DFT results

| compound | symmetry | system | theory | remark | result | experiment |
|---|---|---|---|---|---|---|
| Hf2TaSe3Te3 | P3m1 | - | LDA | doubtful: it includes the strain energy of another functional's geometry | formation energy -0.86 eV atom⁻¹ | - |
| Cr₂GaNaO₈ | C2/m | +1.2% (100) biaxial strain | r²SCAN0 | - | calculated VBM–CBM gap 4.51 eV | - |
| SnIn₂FeO₆ | R3̄ | alternating spin-up and spin-down (101̄0) planes | HISS | doubtful | calculated VBM–CBM gap 1.29 eV | - |
| Mo₇Nb | P4/mmm | 20 GPa | MS0 | - | mean atomic volume 14.8 A^3/atom | - |
| ordered YGa₀.₅Al₀.₅ | P4/mmm | - | HSE06 | - | calculated VBM–CBM gap 0.00 eV | - |
| In3B2AsSb4 | Imm2 | - | GGA-PBEsol | - | mean atomic volume 25.9 A^3/atom | - |
| AlIn₂Mn₅ | I4/mmm | - | HISS | - | density of states within about 0.2 eV of the Fermi energy 0.342 states/eV per atom; spin polarization near the Fermi level -38.47 %; maximum site-projected spin moment 3.858 Bohr magnetons | - |
| MnCdS₂ | Cm | -1% (100) biaxial strain | GGA-PBEsol | - | mean atomic volume 22.1 A^3/atom | - |
| V2Sn3Te10 | C2/m | - | rVV10 | - | formation energy -0.14 eV atom⁻¹ | - |
| RbPbBr3 | Pnma | on the lattice of CsPbBr3 | GGA-PBEsol | - | m_h* (harmonic average over directions) 1.669 mₑ | - |
| monoclinic HfO₂ | - | - | GGA-PBEsol | - | mean atomic volume 11.3 A^3/atom | volume 11.53 Å³/atom (diffraction) |
| PtCo₂Fe₃Mn₂ | C2/m | uniaxial ε_[001] = +3.6%, ε_⊥ = 0 | GGA-PBEsol | - | net magnetization 2.24 Bohr magnetons per atom | - |
| L12 PtNi3 | Pm-3m | spins alternating (111) planes | BLYP+SOC | - | net magnetization 0.00 Bohr magnetons per atom | PtNi3 (Cu3Au type, Pm-3m): saturation moment per atom 0.415 μB (0 K, ordered state) |
| MgGeSbAs | P1 | - | OFR2 | - | density of states within about 0.4 eV of the Fermi energy 0.185 states/eV per atom | - |
| C10H4N4S4 | P21/c | - | HSE06+D3 | - | calculated minimum direct band gap 2.506 eV | optical gap 2.61 eV (powder, diffuse reflectance) |
| ZnSc₂CSn | P4/mmm | - | MACE-MPA-0 (machine-learned potential) | - | formation energy -0.47 eV atom⁻¹ | - |
| MgCd₃O | Pm3̄m | - | HSE06 | - | calculated VBM–CBM gap 0.00 eV | - |
| ScSiSe₃ | R3̄ | - | CAM-B3LYP | - | calculated VBM–CBM gap 4.88 eV | - |
| Rh₃V | Pm3̄m | +0.8% (111) biaxial strain | r²SCAN | - | mean atomic volume 13.7 A^3/atom | unstrained Rh3V (Pm-3m): volume 13.66 Å³/atom (diffraction) |
| In₂Mg₂O₅ | P6₃/mmc | - | RS-DDH | - | strong optical absorption onset E_onset at 10 μm⁻¹ 4.690 eV; optical reflectivity at a wavelength of 589 nm 8.139 %; n(589 nm) 1.798; 589 nm extinction coefficient 0.000; n(193 nm) 1.901; 193 nm extinction coefficient 0.434 | - |
| TcZnPb₂O₆ | I4/m | - | MACE-MPA-0 (machine-learned potential) | - | mean atomic volume 13.0 A^3/atom | - |
| Bi₄Lu₂O₉ | C2 | in the La₂Bi₄O₉ lattice | r²SCAN | - | mean distance to the closest neighbouring atom 2.188 Å; average distance from the Lu site to its 8 nearest neighbors 2.435 Å | - |
| KLaZrSnO6 | P-42c | - | MACE-MPA-0+D3(BJ) (machine-learned potential) | - | formation energy -2.87 eV atom⁻¹ | - |
| Zn₃Cd₃Se₅Te | P3m1 | - | WC | - | electron effective mass m* 0.07 mₑ | - |
| InCa₂ | Pnma | +2% (001) biaxial strain | LAK | - | density of states within about 0.4 eV of the Fermi energy 0.724 states/eV per atom | - |
| Heusler Co₂FeGe | - | +2% (001) biaxial strain | GGA-PBEsol | - | mean atomic volume 11.4 A^3/atom | - |
| Sc5Co4Sb | P4/mmm | spins alternating (110) planes | HSE06 | - | density of states within about 0.4 eV of the Fermi energy 0.421 states/eV per atom; maximum site-projected spin moment 1.517 Bohr magnetons | - |
| Ti3Sn | Pm-3m | -1.6% biaxial strain in the (001) plane | HSE12s | - | mean atomic volume 17.7 A^3/atom | - |
| Y₄SeS₄ | C2/m | - | PET-MAD-S 1.6 (machine-learned potential) | - | frequency of the lowest Γ-point optical mode (negative values denote imaginary frequencies) 81.92 cm^-1 | - |
| Ag₆La₂Ca | P6/mmm | - | PET-OMat-S (machine-learned potential) | without LO-TO splitting | highest Γ-point phonon frequency 155 cm^-1 | - |
| Ga₆InN₃As₄ | R3m | - | SevenNet-l3i5 (machine-learned potential) | - | formation energy -0.10 eV atom⁻¹ | - |
| C₆H₁₀Cl₄N₄Pd | P1̄ | - | r²SCAN+rVV10 | doubtful | m_h* (harmonic average over directions) 4.960 mₑ | - |